First-principles data

tetragonal MgNaAs (P4/nmm, No. 129) by DFT (PBEsol) (remark: doubtful) => lattice thermal conductivity perpendicular to the c axis at 300 K 2.991 W m-1 K-1, mean phonon thermal conductivity κ_ph at 300 K, excluding phonon-isotope scattering 2.570 W m-1 K-1
ZB InP, +1.5% biaxial strain in the (111) plane, other dimensions held by DFT (PBEsol) => E_strained − E_unstrained 5.576 meV/atom, ⟨σ_∥⟩ (tension positive) 2.267 GPa
antifluorite Li2Se by DFT (PBEsol) => incompressibility 35 GPa
B3 ZnO, +2.4% biaxial strain in the (001) plane by PET-OMat-S+D3(BJ) (machine-learned potential) => average volume per atom 12.2 Å³ per atom; vs observed: unstrained ZnO (P63mc): volume = 11.90 Å³/atom (298 K, diffraction)
cubic CeO2, +0.75% biaxial strain in the (001) plane by DFT (r2SCAN) => average volume per atom 13.5 Å³ per atom; vs observed: unstrained CeO2 (Fm-3m): volume = 13.19 Å³/atom (295 K, diffraction)
cubic CuZnY2 (Fm-3m, No. 225) by DFT (PBEsol) => incompressibility 72 GPa
tetragonal WBaO4 by DFT (PBEsol) => average volume per atom 16.4 Å³ per atom
zinc-blende ZnTe by DFT-LDA => average volume per atom 27.1 Å³ per atom; vs observed: volume = 28.22 Å³/atom (diffraction)
rhombohedral NaN3 (R-3m, No. 166), +1% uniaxial strain along [11-20] by HSE06@PBE => calculated min. direct gap 5.763 eV
Pt (Fm-3m), at 3 GPa by DFT (PBE) => electronic density of states near the Fermi level (within about 0.2 eV) 1.862 states/eV per atom, average Fermi velocity 4.160 10⁵ m/s, direction-averaged Drude plasma frequency 8.622 eV, (ρλ)_avg over directions 3.550 10⁻¹⁶ Ω m²; vs observed: Pt (Fm-3m) at ambient pressure: plasma energy = 6.6 eV (300 K, infrared Drude fit)
zinc-blende ZnS (F-43m, No. 216), +2% biaxial strain in the (001) plane, other dimensions held by DFT (PBEsol) (remark: doubtful) => ⟨σ_∥⟩ (tension positive) 2.973 GPa
T2-Al2MgC2, +2% uniaxial strain along [11-20], other dimensions held by DFT (PBEsol) => electron effective mass 0.36 m0
cubic CaB6 (Pm-3m, No. 221) by DFT (r2SCAN) => enthalpy of formation -0.48 eV per atom; vs observed: formation enthalpy = -28.6 kcal/mol (298 K)
C (Fd-3m), at 8 GPa by DFT (PBE) => ν_VRH 0.081, aggregate compressional wave velocity V_P 18.17 km/s, transverse acoustic velocity v_T in polycrystalline form 12.27 km/s, θ_D^el 2246 K; vs observed: C (cubic, Fd-3m) at ambient pressure: transverse speed of sound = 12.31 km/s (298 K, quasi-isotropic); C (diamond, Fd-3m) at ambient pressure: Poisson's ratio = 0.07 (indenter), longitudinal speed of sound = 18000 m/s, Debye temperature = 1860 K
trigonal WHfC (P3m1, No. 156) by DFT (PBEsol) => θ_D^el 383.5 K
Li (Im-3m) by DFT (PBEsol) => a-axis lattice constant 3.434 Å, ρ_calc 0.569 g/cm^3, average nearest-neighbor distance 2.974 Å; vs observed: a = 3.51 Å (bcc, higher-temperature allotrope), density = 0.534 g/cm³ (at STP)
trigonal Al3P2Sb (P3m1, No. 156) by DFT-LDA => calculated min. direct gap 0.819 eV
tetragonal CuRuTi2 (P4mm, No. 99) by PET-OMAD-S (machine-learned potential) => enthalpy of formation -0.22 eV per atom
trigonal Al2MoZr3N2 (P3m1, No. 156), on the lattice of Ti3MoAl2N2 by DFT (r2SCAN) => electronic density of states near the Fermi level (within about 0.2 eV) 0.342 states/eV per atom
BaCu2S2 (I4/mmm), +3% biaxial strain in the (001) plane by AM05 => average volume per atom 19.2 Å³ per atom; vs observed: unstrained BaCu2S2 (Pnma): volume = 19.67 Å³/atom (diffraction)
trigonal GaBP2 (P3m1, No. 156) by DFT (PBE) => lowest Γ-point phonon frequency excluding acoustic modes (imaginary reported as negative) 116.3 cm-1
zinc-blende ZnSe (F-43m), +2.4% biaxial strain in the (001) plane by PET-MAD-S 1.6 (machine-learned potential) (remark: without LO-TO splitting) => ω_max(Γ) 202 cm-1; vs observed: unstrained ZnSe (zincblende, F-43m): highest zone-centre phonon = 207 cm⁻¹ (Raman scattering)
hcp Hf (P63/mmc, No. 194) by DFT (r2SCAN) => lowest Γ-point phonon frequency excluding acoustic modes (imaginary reported as negative) 87.74 cm-1
trigonal Zr2HfCN2 (P3m1, No. 156) by DFT (PBEsol) => electronic density of states near the Fermi level (within about 0.2 eV) 0.285 states/eV per atom, shear modulus (VRH average) 178.8 GPa, Hill Young's modulus E_H 436.9 GPa, elastic tensor component C11 493.7 GPa, elastic tensor component C12 133.5 GPa, elastic tensor component C13 160.3 GPa